Computed values

tetragonal In3AsSb2 (I-4m2, No. 119), (100) facet, 6.8 Å thin film by HSE06+D3(BJ) => electron affinity 4.23 eV
wurtzite CdTe (P63mc), (10-10) surface, 7.9 Å film by PW91 (remark: doubtful: it includes the strain energy of another functional's geometry) => surface energy 0.18 J/m²
epsilon-In2S3 by hybrid DFT (HSE06) (remark: doubtful) => calculated widest gap near the Fermi level 1.671 eV, calculated gap between filled and empty levels 1.671 eV; vs experiment: In2S3 (I41/amd): band gap = 2.12 eV (powder, optical characterisation)
2H-PbI2 (P-3m1), sheet, 3 layers by DFT-LDA => ionization energy 6.42 eV
orthorhombic Cu2RbCsO4 (Amm2, No. 38), (010) facet, 10.2 Å thin film by SevenNet-0 (machine-learned potential) => surface energy 0.17 J/m²
orthorhombic ordered Hf0.6Zr0.4N (Immm, No. 71), (010) facet, 4.5 Å thin film by DFT-LDA => work function 2.48 eV
trigonal GaInPAs (P3m1, No. 156), (11-20) facet, 4.1 Å thin film by HSEsol => calculated smallest direct gap 2.421 eV
Janus SnSSe (P3m1), sheet, 4 layers by PBE+D3 => cleavage energy 0.32 J/m²